{"formula": "BaSr₂Sb₂", "sg": "P-3m1", "xc": "DFT-PBEsol", "formation energy [eV per atom]": -1.03}
{"formula": "MoCo₂B₂", "sg": "I4/mmm", "case": "in the unit cell of NbCo₂B₂", "xc": "DFT-HSE06", "density of states within about 0.2 eV of the Fermi level [states/eV per atom]": 0.406}
{"formula": "Ti₂B", "sg": "R3m", "xc": "DFT-HSE06", "calculated band gap [eV]": 0.00}
{"formula": "CuAu-ordered CuInS2", "sg": "P-4m2", "case": "-1% biaxial strain in the (001) plane", "xc": "DFT-r2SCAN", "volume [Å³ per atom]": 21.1, "observed": "unstrained CuInS2 (I-42d): volume 21.20 Å³/atom (diffraction)"}